Simulation summary

MgZn$_2$S$_2$Te (P3m1, No. 156) (at the lattice parameters of CdZn$_2$S$_2$Te) was studied in HSE06, where its theoretical minimum direct band gap equals 1.418 eV.
Within HSE06, Ga$_4$PAs$_2$Sb (R3m, No. 160) is found to have a theoretical minimum direct band gap of 0.423 eV and a hole eff. mass (directional harmonic avg.) of 0.155 mₑ.
Within MN12-SX, KBa$_2$BiO$_5$ (Immm, No. 71) (-2% isotropic strain within the (010) plane) is found to have a theoretical minimum direct band gap of 3.221 eV.
Sr$_3$BaO$_4$ (Pm$\bar{3}$m, No. 221) was studied in sX-LDA, where its theoretical minimum direct band gap equals 3.650 eV.
Within PBEsol, ScCuTe$_2$ (P$\bar{4}$2$_1$m, No. 113) is found to have a theoretical minimum direct band gap of 0.380 eV.
Within OFR2, In$_5$P$_4$Sb (Imm2, No. 44) (ε$_{biax}$ = -3.6% in the (100) plane, all other strains zero) is found to have a theoretical minimum direct band gap of 0.631 eV.
Ga$_5$P$_3$Sb$_2$ (R3m, No. 160) (uniaxial [11$\bar{2}$0] strain of +1.6%, laterally clamped) was studied in HSE06, where its theoretical minimum direct band gap equals 0.297 eV, its strain energy E$_s$ equals 2.826 meV per atom and its uniaxial stress (+ tensile, − compressive) equals 2.291 GPa.
InGa$_2$AlAs$_4$ (I$\bar{4}$, No. 82) was studied in HSE06, where its theoretical minimum direct band gap equals 1.432 eV.
NaAgCdGeSe$_4$ (I$\bar{4}$, No. 82) (ε_[100] = +0.5%, uniaxial) was studied in HSE06, where its theoretical minimum direct band gap equals 1.831 eV, its strain energy E$_s$ equals 0.056 meV per atom and its uniaxial stress (+ tensile, − compressive) equals 0.133 GPa.
Within evGW0@PBEsol, CaHOI (P6$_3$mc, No. 186) (under 1.5 GPa pressure) is found to have a theoretical minimum direct band gap of 5.519 eV.
C$_2$I$_4$S$_2$ (P2$_1$/c, No. 14) was studied in rVV10, where its theoretical minimum direct band gap equals 1.259 eV.
TiMnRhSn (F$\bar{4}$3m, No. 216) was studied in r2SCAN, where its theoretical minimum direct band gap equals 0.411 eV.
CaBeF$_4$ (calcium tetrafluoroberyllate) (I4$_1$/a, No. 88) ([110]–[001] shear strain: +3.6%) was studied in HSE06, where its theoretical minimum direct band gap equals 10.36 eV, its strain energy E$_s$ equals 1.862 meV per atom and its shear component of the stress tensor equals 1.506 GPa.
Cu$_2$GaBTe$_4$ (I$\bar{4}$, No. 82) (uniaxial [100] strain of +1%, laterally clamped) was studied in TASK, where its theoretical minimum direct band gap equals 1.454 eV.
As measured, Ag2ZnGeS4 (I-42m) has a band gap of 2.5 eV (tetragonal). Within r2SCAN50, Ag2ZnGeS4 (I-42m) is found to have a theoretical minimum direct band gap of 4.533 eV.
Experimentally, La2S3 (γ, Th3P4-defect structure, I-43d) has an optical gap of 2.9 eV. La2S3 (R-3c) was studied in r2SCAN, where its theoretical minimum direct band gap equals 3.129 eV.
Ba$_4$N$_2$HBr (R$\bar{3}$m, No. 166) was studied in DSH, where its theoretical minimum direct band gap equals 2.860 eV.
In the lab, unstrained HfO2 (monoclinic, P21/c) shows a smallest direct gap of 5.61 eV (powder, 300 K, diffuse reflectance). Within RS-DDH, cotunnite hafnium dioxide (Pnma, No. 62) (-2.4% isotropic strain within the (001) plane) is found to have a theoretical minimum direct band gap of 5.080 eV.
LiBaP (P-6m2) was studied in HSE06@PBE, where its theoretical minimum direct band gap equals 1.366 eV.
Within DD-RSH-CAM+SOC, Mg$_2$CdSe$_2$Te (Cmc2$_1$, No. 36) (ε_[100] = -2%, uniaxial) is found to have a theoretical minimum direct band gap of 3.131 eV.
Experiment gives unstrained CdS (wurtzite, P63mc) a band gap of 2.42 eV (at Γ). Within r2SCAN, CdS (P42/mnm) (-3.6% uniaxial strain along [110], other dimensions held) is found to have a theoretical minimum direct band gap of 1.718 eV.
Al$_8$NP$_7$ (P$\bar{4}$m2, No. 115) (under 1.5 GPa pressure) was studied in revTPSS, where its theoretical minimum direct band gap equals 0.942 eV.
Experiment gives unstrained CuGaSe2 (chalcopyrite, I-42d) a band gap of 1.63 eV (298 K). Within HSE06, chalcopyrite copper gallium selenide (I$\bar{4}$2d, No. 122) (+1% isotropic strain within the (100) plane) is found to have a theoretical minimum direct band gap of 1.327 eV, a strain energy E$_s$ of 1.177 meV per atom and an average in-plane normal stress (+ tensile, − compressive) of 0.836 GPa.
Within optB88-vdW+SOC, Mg$_2$Zn$_2$SeTe$_3$ (P$\bar{4}$m2, No. 115) is found to have a theoretical minimum direct band gap of 1.290 eV.